Computed values

- half-Heusler TiNiGe, +2.4% uniaxial strain along [111]: HSEsol average volume per atom 14.5 Å^3/atom
- hexagonal CaRh3Ge2 (space group P6/mmm, #191), -1% uniaxial strain along [0001]: DFT-r2SCAN average volume per atom 17.0 Å^3/atom
- Sr4ZnCdO6 (space group C2/m), at 2 GPa: SCAN+rVV10 calculated bandgap energy 1.23 eV
- tetragonal FeGaO4 (space group I4_1md, #109): CHGNet 0.3.0 (machine-learned potential) incompressibility 109 GPa
- monoclinic Ir8Ni3 (space group C2/m, #12): DFT-PBEsol density of states N(E) averaged over approximately EF ± 0.4 eV 1.183 states/eV per atom
- FeZrF6 (space group P4/mmm), P4/mmm order with 33% unlike pairs: v2-sregTM net spin moment 0.53 μB per atom
- orthorhombic Fr3NaBrCl3 (space group Amm2, #38): DFT-r2SCAN heat of formation -2.03 eV/atom
- tetragonal PbB2Te4 (space group I422, #97): vdW-DF-cx calculated bandgap energy 0.71 eV
- Sn3O4 (space group Pbam): r²SCANh calculated bandgap energy 1.77 eV [lab value: Sn3O4 (phase not stated): band gap = 2.9 eV (approximate value)]
- fluorite-type SnO2 (space group Fm-3m): DFT-r2SCAN incompressibility 227 GPa [lab value: SnO2 (P42/mnm): bulk modulus = 212.3 GPa (adiabatic)]
- 21H-SiC, +2% biaxial strain in the (0001) plane: DFT-r2SCAN average volume per atom 10.7 Å^3/atom [lab value: unstrained SiC (24-layer polytype, R3m): volume = 10.37 Å³/atom (diffraction)]
- monoclinic Au2CdSiS3Te (space group Cm, #8): PET-MAD-S 1.6 (machine-learned potential) min. optical phonon freq. at Γ (imag. as negative) 33.26 cm⁻¹
- rhombohedral Sc4PtNi2Sn (space group R-3m, #166): r²SCAN+rVV10 density of states N(E) averaged over approximately EF ± 0.2 eV 0.647 states/eV per atom
- trigonal Fe7Co2 (space group P-3m1, #164), +1% biaxial strain in the (0001) plane: DFT-PBEsol unit cell dimension a 4.002 Å, cell parameter along the c axis 7.234 Å, volumetric mass density 8.418 g cm⁻³, mean nearest-neighbour distance 2.401 Å, shortest Co–neighbor distance in the first coordination shell 2.397 Å, d_max from Co to its first coordination shell 2.447 Å
- monoclinic BaZnIn (space group C2/m, #12): DFT-PBEsol average volume per atom 27.6 Å^3/atom
- tetragonal LaNiO3 (space group P4/mbm, #127): DFT-PBEsol net spin moment 0.07 μB per atom